DFT results

## RuCS (Pmn21)
DFT (PBEsol) results
density of states within about 0.2 eV of the Fermi level: 0.212 states/eV per atom

## lonsdaleite elemental silicon
GFN1-xTB (tight binding) results
remark: without LO-TO splitting
highest zone-center phonon frequency: 439 cm-1
measured: highest zone-centre phonon = 516 cm⁻¹ (4-layer polytype, powder, Raman at room temperature)